formula; space group; functional; volume per atom [Å³ per atom]; experiment
tetragonal BiOBr; P4/nmm; rev-vdW-DF2; 21.2; volume = 20.64 Å³/atom (diffraction)